Hg4ZnSe4Te (Imm2) by LDA (remark: doubtful: it includes the strain energy of another functional's geometry) => enthalpy of formation -0.19 eV/atom
scheelite-type CaMoO4 (#88), pressure: 6 GPa by HSE06 => calculated band gap 5.01 eV; vs experiment: CaMoO4 (tetragonal scheelite, I41/a) at ambient pressure: band gap = 3.79 eV (powder, UV-vis diffuse reflectance)
monoclinic Al1 Ge1 Te3 (#11) by r²SCAN => density of states within about 0.2 eV of the Fermi energy 0.368 states/eV per atom
HfTiAl (P63/mmc) by r²SCAN => elastic constant C33 257.0 GPa, elastic constant C44 63.92 GPa, polycrystalline Poisson's ratio ν (Hill average) 0.279, longitudinal sound speed in the polycrystalline material 5.122 km s⁻¹, v_t (polycrystal) 2.836 km s⁻¹, elastic Debye temperature θ_D 357.5 K